DFT results

rhombohedral molybdenum disulfide, +3% uniaxial deformation along [0001] / r2SCAN+D3(BJ) / lowest optical phonon at the zone centre (negative if imaginary) 287.3 cm⁻¹ / mean lattice thermal conductivity at 300 K 68.96 W/(m K) / lattice thermal conductivity across the c axis at 300 K 102.5 W/(m K) / mean lattice thermal conductivity at 300 K with a single isotope of each element 81.11 W/(m K); vs lab value: unstrained MoS2 (P63/mmc): thermal conductivity = 52 W/(m K) (298 K, few-layer), thermal conductivity = 105 W/(m K) (in the basal plane, 295 K, beam-offset time-domain thermoreflectance)
delafossite CuFeO2 (R-3m) / r²SCAN / lowest optical phonon at the zone centre (negative if imaginary) 127.1 cm⁻¹
Pt3SeS5 (R3) / r2SCAN+D3(BJ) / lowest optical phonon at the zone centre (negative if imaginary) 113.9 cm⁻¹
CoMo2Ta3 (P4/mmm) / PET-OMat-S (machine-learned potential) / lowest optical phonon at the zone centre (negative if imaginary) 62.39 cm⁻¹
zirconium ditelluride (ZrTe2) (R-3m), +1.2% uniaxial deformation along [11-20] / HSE06+D3(BJ) / lowest optical phonon at the zone centre (negative if imaginary) 105.0 cm⁻¹
Cd3S2Se (Imm2) / Stillinger-Weber (force field) / lowest optical phonon at the zone centre (negative if imaginary) 100.8 cm⁻¹
ordered Sr0.5Ca0.5PbO3 (Pmc2_1) / GGA-PBEsol / lowest optical phonon at the zone centre (negative if imaginary) 42.00 cm⁻¹
ReZnO3 (R-3), same cell size and shape as ZnMnO3 / SevenNet-0 (machine-learned potential) / lowest optical phonon at the zone centre (negative if imaginary) -140.5 cm⁻¹
In3GaN3As (P3m1) / r²SCAN / lowest optical phonon at the zone centre (negative if imaginary) 33.71 cm⁻¹
ordered CdS0.75Te0.25 (P3m1) / r²SCAN / lowest optical phonon at the zone centre (negative if imaginary) 25.08 cm⁻¹ / mean lattice thermal conductivity at 300 K 4.038 W/(m K) / lattice thermal conductivity along the c axis at 300 K 2.907 W/(m K) / mean lattice thermal conductivity at 300 K with a single isotope of each element 4.137 W/(m K)
RuCdF6 (R-3) / SevenNet-l3i5 (machine-learned potential) / lowest optical phonon at the zone centre (negative if imaginary) 82.51 cm⁻¹
Ag2SrTe2 (P-3m1) / GGA-PBEsol / lowest optical phonon at the zone centre (negative if imaginary) 31.92 cm⁻¹
vanadium(III) sulfide (V2S3) (R-3c), at 6 gigapascals / r²SCAN / lowest optical phonon at the zone centre (negative if imaginary) 132.9 cm⁻¹
Al6Si5 (R-3c), -1.6% (0001) biaxial strain / r²SCAN / lowest optical phonon at the zone centre (negative if imaginary) 68.75 cm⁻¹
LuScTi4Co6 (I4/mmm) / PET-OMat-S (machine-learned potential) / lowest optical phonon at the zone centre (negative if imaginary) 77.87 cm⁻¹
SrSiF6 (Fm-3m), on the lattice of SrTiF6 / GGA-PBEsol / lowest optical phonon at the zone centre (negative if imaginary) 80.52 cm⁻¹ / mean electronic relative permittivity 1.743 / long-wavelength refractive index (mean over directions) 1.320 / birefringence (extraordinary less ordinary index) 0.000
B5N2As3 (R3m), at 3 GPa / r²SCAN / lowest optical phonon at the zone centre (negative if imaginary) 96.36 cm⁻¹
barium metaniobate (BaNb2O6) (C2/m), -2.4% uniaxial deformation along [001] / HISS+SOC / lowest optical phonon at the zone centre (negative if imaginary) 85.10 cm⁻¹
zinc-blende ZnSe (F-43m), sheared by +1.12% between the [110] and [001] axes / GGA-PBEsol / lowest optical phonon at the zone centre (negative if imaginary) 208.8 cm⁻¹ / mean lattice thermal conductivity at 300 K 19.46 W/(m K) / mean lattice thermal conductivity at 300 K with a single isotope of each element 20.48 W/(m K); vs lab value: unstrained ZnSe (F-43m): thermal conductivity = 19 W/(m K) (300 K)
AgCdScY (F-43m) / vdW-DF3-opt1 / lowest optical phonon at the zone centre (negative if imaginary) 70.62 cm⁻¹
Al3Ba2Si (P-6m2) / PET-OMAD-S (machine-learned potential) / lowest optical phonon at the zone centre (negative if imaginary) 70.03 cm⁻¹
HgTe (P3221), -1% biaxial strain in the (11-20) plane / r²SCAN / lowest optical phonon at the zone centre (negative if imaginary) 21.44 cm⁻¹
paramontroseite VO2 (Pnma), -2% biaxial strain in the (001) plane / MACE-MPA-0 (machine-learned potential) / lowest optical phonon at the zone centre (negative if imaginary) 22.24 cm⁻¹
WCuAl4 (I4/mmm) / DFT-LDA / lowest optical phonon at the zone centre (negative if imaginary) 57.53 cm⁻¹
cubic zirconium nitride, -1.6% (111) biaxial strain / MACE-MPA-0 (machine-learned potential) / lowest optical phonon at the zone centre (negative if imaginary) 425.0 cm⁻¹
ordered In0.5Ga0.5As0.25P0.5Sb0.25 (P2), +1% (100) biaxial strain / GGA-PBEsol / lowest optical phonon at the zone centre (negative if imaginary) 52.27 cm⁻¹
CdCaK2Sb2 (P-4m2) / r²SCAN / lowest optical phonon at the zone centre (negative if imaginary) 72.27 cm⁻¹
MgAgLa2 (Amm2) / vdW-DF (remark: doubtful: it relaxed to a cell whose proportions differ from the given one's by over 8%) / lowest optical phonon at the zone centre (negative if imaginary) 66.95 cm⁻¹
Sc2Ag3 (I4/mmm), at 5 GPa / r²SCAN / lowest optical phonon at the zone centre (negative if imaginary) 98.08 cm⁻¹
Sr4N2HCl (R-3m) / HSE / lowest optical phonon at the zone centre (negative if imaginary) 41.82 cm⁻¹
Ca2Pd2Zn (Immm) / GGA-PBEsol / lowest optical phonon at the zone centre (negative if imaginary) 93.49 cm⁻¹ / electron-phonon coupling constant λ 0.195 / electrons' mean free path at 300 K 16.93 nm
ScLuB2O6 (R-3), +1% strain along the [0001] axis, no transverse cell relaxation / PET-OMat-S (machine-learned potential) / lowest optical phonon at the zone centre (negative if imaginary) 135.8 cm⁻¹